Calculated properties

| Crystal | Symmetry | System | Method | Remark | Result | observed |
|---|---|---|---|---|---|---|
| ZrHfS$_{3}$Te | P3m1 | - | OFR2 | - | DOS within ~0.2 eV of E$_{F}$ 0.238 states/eV per atom | - |
| Sc2S3 | C2/m | - | TM | - | mean atomic volume 21 A^3/atom | - |
| CsPbTlCl6 | P312 | - | DFT-LDA | doubtful: it relaxed to a cell whose proportions differ from the given one's by over 8%; without LO-TO splitting | highest Γ-point phonon frequency 246 1/cm | - |
| lanthanum diarsenide | P2$_{1}$/m | - | MACE-MPA-0 (machine-learned potential) | - | lowest optical-branch frequency at the BZ center (negative for an imaginary mode) -104.3 1/cm | - |
| CaZn$_{2}$PBr$_{3}$ | Pm | - | r2SCAN meta-GGA | - | mass per unit volume 3.763 g/cc; average nearest-neighbor distance ⟨d$_{NN}$⟩ 2.480 Å; cell parameter a 6.395 Å; lattice parameter b 4.173 Å; lattice parameter c 7.301 Å; conventional unit cell angle β 90.07 deg | - |
| RbNa$_{2}$As | R-3m | - | DFT-LDA | without LO-TO splitting | highest Γ-point phonon frequency 192 1/cm | - |
| high-pressure clinoenstatite (MgSiO3) | C2/c | -2.25% biaxial strain in the (001) plane | HSE06 hybrid DFT | - | cell parameter a 9.214 Å; lattice parameter b 8.654 Å; lattice parameter c 5.025 Å; mass per unit volume 3.398 g/cc; average nearest-neighbor distance ⟨d$_{NN}$⟩ 1.691 Å; shortest O–neighbor distance in the first coordination shell 1.580 Å | unstrained MgSiO3 (orthopyroxene, Pbca): density = 3.198 g/cm³ |
| tantalum pentoxide | Cmmm | at 9 GPa | optPBE-vdW | without LO-TO splitting | highest Γ-point phonon frequency 899 1/cm | - |
| SiGeC$_{3}$ | Cm | - | vdW-DF3-opt2 | - | electron effective mass 0.58 mₑ | - |
| VRu$_{2}$Zn | P4/mmm | -0.5% uniaxial strain along [110] | r2SCAN meta-GGA | - | mean atomic volume 13 A^3/atom | - |
| Ba$_{3}$Au$_{2}$Zn$_{2}$As$_{4}$ | P-3m1 | - | AM05 | doubtful: it includes the strain energy of another functional's geometry | heat of formation -0.8 eV atom⁻¹ | - |
| Sc$_{2}$GaN$_{3}$ | P2/m | - | PET-OMAD-S (machine-learned potential) | - | heat of formation -1.4 eV atom⁻¹ | - |
| Cu$_{10}$SnGe | C2/m | at 6 GPa | DFT (PBEsol) | without LO-TO splitting | highest Γ-point phonon frequency 265 1/cm | - |
| wolframite indium tantalate | P2/c | -1% biaxial strain in the (001) plane | vdW-DF3-opt1 | - | mean atomic volume 12 A^3/atom | unstrained InTaO4 (P2/c): volume = 11.98 Å³/atom (diffraction) |
| Ti4Ga3Hg | I4/mmm | - | DFT (PBEsol) | without LO-TO splitting | highest Γ-point phonon frequency 307 1/cm | - |
| TiGaTa2C4 | P2/m | - | r2SCAN meta-GGA | - | DOS within ~0.2 eV of E$_{F}$ 0.205 states/eV per atom | - |
| ZrTi$_{2}$Se$_{6}$ | P-3m1 | - | HSE06+D3(BJ) | - | heat of formation -1.3 eV atom⁻¹ | - |
| Lu$_{2}$BiSbO$_{8}$ | C2 | - | DFT (PBEsol) | - | theoretical bandgap 0.9 eV | - |
| TiNH | F-43m | - | r2SCAN meta-GGA | - | heat of formation -1.0 eV atom⁻¹ | - |
| LaGaSe2 | Pmc21 | - | HISS | - | direction-averaged hole mass m$_{h}$ (harmonic mean) 0.338 mₑ; VRH shear modulus G 40.65 GPa; E$_{VRH}$ 101.0 GPa; Poisson's ratio (Hill) 0.242; longitudinal wave velocity of the polycrystalline aggregate 4.409 km s⁻¹; transverse sound velocity v$_{t}$ of the polycrystalline aggregate 2.572 km s⁻¹ | - |
| K$_{5}$NaO$_{2}$Po | P4/mmm | - | optB88-vdW | - | heat of formation -1.2 eV atom⁻¹ | - |
| CdAs2PbO6 | R3 | - | DSH | - | theoretical min. direct gap 3.298 eV | - |
| BaCuGa | P-6m2 | - | rSCAN | - | DOS within ~0.2 eV of E$_{F}$ 1.034 states/eV per atom; average electron speed at the Fermi level 3.515 10⁵ m/s | - |
| Y2C electride | R-3m | -0.8% biaxial strain in the (0001) plane | HSE12s | - | lowest optical-branch frequency at the BZ center (negative for an imaginary mode) 132.8 1/cm | - |
| LaNi$_{2}$PN | Cmcm | - | AM05 | - | DOS within ~0.2 eV of E$_{F}$ 0.676 states/eV per atom | - |
| BaAgN2 | P4/mmm | - | PBEsol+D3(BJ) | - | DOS within ~0.2 eV of E$_{F}$ 1.002 states/eV per atom; average electron speed at the Fermi level 3.268 10⁵ m/s | - |
| KZnAs | P4/nmm | - | DFT-LDA | - | theoretical bandgap 0.0 eV | - |
| Mg$_{3}$S$_{2}$Se | Immm | - | DFT (PBEsol) | - | bulk elastic modulus 74 GPa | - |
| BeZn$_{3}$Te$_{4}$ | I-42m | - | HSE06 hybrid DFT | - | theoretical min. direct gap 2.716 eV | - |
| NbPdSi | I4mm | - | SevenNet-l3i5 (machine-learned potential) | - | heat of formation -0.5 eV atom⁻¹ | - |
| BaRu$_{2}$O$_{6}$ | P-31m | - | r2SCAN meta-GGA | - | cell parameter a 5.294 Å; lattice parameter c 5.480 Å; mass per unit volume 5.438 g/cc; average nearest-neighbor distance ⟨d$_{NN}$⟩ 2.014 Å; average distance d$_{avg}$ from Ru to the 6 nearest atoms 1.930 Å | - |
| Sc$_{3}$As$_{2}$S | Immm | - | N12-SX | doubtful: the average over energy may be far from the value at the Fermi level itself, and can even change the other way | DOS within ~0.2 eV of E$_{F}$ 0.220 states/eV per atom | - |